Calculations on the (010) surface of NbPt2 (Immm) (9.9 Å film) with PBE yield a work function of 4.42 eV. With PBE, we obtain for a thin film exposing the (100) face of ScInN2 (slab thickness ca. 10 Å, Miller indices {110} in the underlying cubic lattice, Al substitution at the outermost Sc positions) a work function of 5.01 eV. Calculations on a (100) slab of FeCoSi4 (C2/m, #12) (film thickness 12.3 Å) with PBEsol (remark: doubtful) yield a work function of 5.05 eV. With PBEsol, we obtain for a (110) slab of RuPdZnPb (P4mm, #99) (film thickness 4.6 Å) a work function of 4.25 eV. With vdW-DF-cx, we obtain for the (100) surface of Ir2NiSi6 (I4/mmm) (7.9 Å film) a work function of 4.82 eV. Calculations on the (010) surface of HfMo (Cmmm) (7.4 Å film) with PBE yield a work function of 4.27 eV. With PBEsol, we obtain for a (11-20) slab of TaNbCN (P3m1, #156) (film thickness 4.5 Å) a work function of 4.09 eV. When Co (P63/mmc) is measured, the work function is 5 eV (UPS). With PBE, we obtain for a (10-10) slab of α-cobalt (film thickness 8.6 Å) a work function of 4.73 eV.